Calculated properties

PBEsol predicts that MnNiS2O8 (P-3m1) has a shear modulus (Hill average) of 37.57 GPa, a Young's modulus (Hill average) of 100.5 GPa, an elastic constant C11 of 199.9 GPa, an elastic constant C12 of 89.97 GPa, an elastic constant C13 of 68.69 GPa and an elastic constant C33 of 117.0 GPa.

HSE06 predicts that TiAuAg (I4mm) (on the lattice of ScAuAg) has a magnetic moment of 0.3 μB/atom.

r2SCAN gives SnGeSeTe (R3m) (+1% biaxial strain in the (10-10) plane) a theoretical smallest direct gap of 0.593 eV.

r2SCAN gives SrScAgTe3 (C2/m) a density of 5.699 g/cm³, a mean distance to the nearest neighbour of 2.939 Å, a lattice constant a of 19.20 Å, a lattice constant b of 4.316 Å, a lattice constant c of 8.970 Å and a β of the conventional cell of 102.2 °.

PBEsol predicts that Sr2Zn3Cd5 (P-4m2) (on the lattice of Sr2Zn3Al5) (remark: doubtful) has a density of states within about 0.2 eV of the Fermi level of 0.486 states/eV per atom.

PBEsol gives MgCd3O4 (Cmmm) (P2/m order) an energy relative to the Cmmm order of 0.000 meV/atom.

HSE06 gives Cr3C2 (Cmcm) (+2.4% uniaxial strain along [010]) a volume of 9 Å³/atom. Measurements on unstrained Cr3C2 (Pnma) find a volume of 8.98 Å³/atom (diffraction).

TASK gives Cd3Ga3Si2SbO14 (P321) (remark: doubtful) a hole mass (harmonic mean over directions) of 3.558 m_e.

r2SCAN predicts that Ba3SrPb2O6 (P-3m1) has a formation energy of -2.3 eV/atom.

PBE0 gives ZnTe (Pnma) (at 1 GPa) a theoretical band gap of 2.6 eV. Measurements on ZnTe (zinc blende, F-43m) at ambient pressure find a band gap of 2.25 eV.

PBEsol gives TaNbMo2 (Pmmm) a density of states within about 0.2 eV of the Fermi level of 0.648 states/eV per atom, a mean Fermi velocity of 7.017 10⁵ m/s, a shear modulus (Hill average) of 80.87 GPa, a Young's modulus (Hill average) of 217.9 GPa, a Poisson's ratio (Hill average) of 0.347 and a longitudinal speed of sound in a polycrystal of 5.396 km/s.

r2SCAN+rVV10 gives HfZr3S3Se5 (Cm) (+4.5% shear strain between [010] and [100]) a theoretical band gap of 0.7 eV.

PBEsol gives chalcopyrite AgInS2 (I-42d) (+2.25% biaxial strain in the (001) plane) a volume of 24 Å³/atom. Experiment gives unstrained AgInS2 (I-42d) a volume of 24.16 Å³/atom (diffraction).

r2SCAN predicts that Cd2SnS3 (C2/m) (Immm order) has a theoretical band gap of 0.0 eV.

r2SCAN gives Co4ZnGaN2 (P-6m2) a density of states within about 0.2 eV of the Fermi level of 0.426 states/eV per atom, a shear modulus (Hill average) of 90.30 GPa, a Young's modulus (Hill average) of 236.1 GPa, an elastic constant C11 of 317.6 GPa, an elastic constant C12 of 149.4 GPa and an elastic constant C13 of 129.7 GPa.

HSE06 predicts that ZrTiN2 (C2/m) has a density of states within about 0.4 eV of the Fermi level of 0.327 states/eV per atom.

PET-OMAD-S+D3(BJ) (machine-learned potential) gives Sn3SiS4Se4 (P2/m) (+1.5% biaxial strain in the (100) plane, other dimensions held) (remark: doubtful: it relaxed to a cell whose proportions differ from the given one's by over 8%) an energy relative to the unstrained cell of 4.818 meV/atom and a mean in-plane stress, positive in tension of 2.325 GPa.

HSE06+D3 predicts that N (C2/m) (at 0.5 GPa) has a lattice constant a of 5.760 Å, a lattice constant b of 4.839 Å, a lattice constant c of 3.548 Å, a density of 1.193 g/cm³, a mean distance to the nearest neighbour of 1.102 Å and a shortest distance from N to its first shell of neighbours of 1.102 Å. Experimentally, N2 (solid, Pa-3) at ambient pressure has a density of 1.026 g/cm³ (solid at low temperature).

optPBE-vdW gives CaCu2AsSb (P3m1) a bulk modulus of 56 GPa.

HSE06 gives Li4MnVAs3O12 (P1) a largest spin moment on one atom of 4.591 μB.

HSE06 gives LuPd4 (I4/m) a density of states within about 0.2 eV of the Fermi level of 0.282 states/eV per atom, a shear modulus (Hill average) of 42.70 GPa, a Young's modulus (Hill average) of 116.3 GPa, an elastic constant C11 of 200.3 GPa, an elastic constant C12 of 104.5 GPa and an elastic constant C13 of 117.3 GPa.

PBEsol predicts that Ir3Fe (Cmcm) (+1% biaxial strain in the (001) plane) has a longest distance from Ir to its first shell of neighbours of 2.775 Å and a strain normal to the (001) plane of -0.738 %.

BLYP predicts that HfCuIn (P-62m) (+1% biaxial strain in the (0001) plane) has a density of states within about 0.2 eV of the Fermi level of 0.465 states/eV per atom, an energy relative to the unstrained cell of 1.594 meV/atom and a mean in-plane stress, positive in tension of 1.132 GPa.

rMS-RPBEl predicts that SrMgYTaO6 (F-43m) has a hole mass (harmonic mean over directions) of 1.145 m_e.